First-principles data

formula, space group, case, functional, result, expt.
FePtNi6, Pmm2, -, PET-OMat-S (machine-learned potential), formation energy per atom -0.1 eV per atom, -
10H-carborundum, P3m1, uniaxially strained by +2% along [0001], Vashishta (force field), "strain energy per atom 4.618 meV atom⁻¹; uniaxial stress (+ tensile, − compressive) 7.111 GPa", -
orthorhombic perovskite lanthanum indium oxide, -, "+2% (001) biaxial strain, out-of-plane dimension fixed", DFT-PBE, theoretical Eg^dir 2.466 eV, -
MoPF, P-6m2, -, rev-vdW-DF2, formation energy per atom -0.7 eV per atom, -
ZrNbNi2, Pm, -, PET-OMat-S (machine-learned potential), cell volume per atom 16 Å^3/atom, -
TiSi2O6, C222, -, DFT-r2SCAN, hole effective mass mh* harmonically averaged over directions 2.130 mₑ, -
Mg2Hg2Se3Te, Pm, -, DFT-PBEsol, average distance from the Mg site to its 4 nearest neighbors 2.631 Å, -
CsRbGe2Cl6, Pm, uniaxially strained by +1.6% along [100], DFT-PBEsol, lattice parameter a 5.923 Å; lattice parameter b 6.976 Å; cell length c 7.939 Å; D_calc 3.047 g/cm3; nearest-neighbor distance averaged over all atoms 2.545 Å; smallest first-neighbour distance of germanium 2.328 Å, -
Ga4BiAs2Sb, Pmm2, -, DFT-r2SCAN, cell volume per atom 26 Å^3/atom, -
Sn2C5Si, P3m1, -, PET-MAD-S 1.6 (machine-learned potential), compression modulus 155 GPa, -
Pb3HfNb2O9, Cmmm, -1% biaxial strain in the (001) plane, WC, cell volume per atom 13 Å^3/atom, -
spinel Lu2MnS4, -, uniaxially strained by +1.5% along [110], DFT-PBE, maximum local spin moment 4.674 μB, -
wurtzite beryllium monoxide, P6_3mc, uniaxially strained by +3% along [11-20], MACE-MPA-0 (machine-learned potential), cell volume per atom 7 Å^3/atom, unstrained BeO (P63mc): volume = 6.90 Å³/atom (diffraction)
alpha-gallium sesquioxide, -, uniaxially strained by +1% along [0001], DFT-r2SCAN, electron effective mass m* 0.25 mₑ, "Ga2O3 (alpha (corundum, rhombohedral), R-3c): electron mass = 0.297 m_e (film, in the basal plane, infrared ellipsometry)"
HfZr3O8, P4/mmm, -, DFT-PBEsol, theoretical bandgap 3.3 eV, -
YLuTa2O8, P2, -, DFT-PBE, formation energy per atom -3.3 eV per atom, -